Simulation summary

formula & symmetry & system & functional & remark & highest zone-center phonon frequency [cm⁻¹] & lab value \\
\hline
half-Heusler BiPtY & - & [001] axis strained uniaxially by +0.8% & DFT-PBEsol & without LO-TO splitting & 164 & - \\
wurtzite CdSe & - & under biaxial strain of +1.5% in the (0001) plane & vdW-DF-C09 & without LO-TO splitting & 193 & - \\
ReNbS$_{4}$ & - & ultrathin sheet & DFT-PBEsol & without LO-TO splitting & 452 & - \\
cubic BaTiO3 & Pm-3m & - & DFT (LDA) & without LO-TO splitting & 477 & BaTiO3 (P4mm): highest zone-centre phonon 519 cm⁻¹ (polycrystal, Raman) \\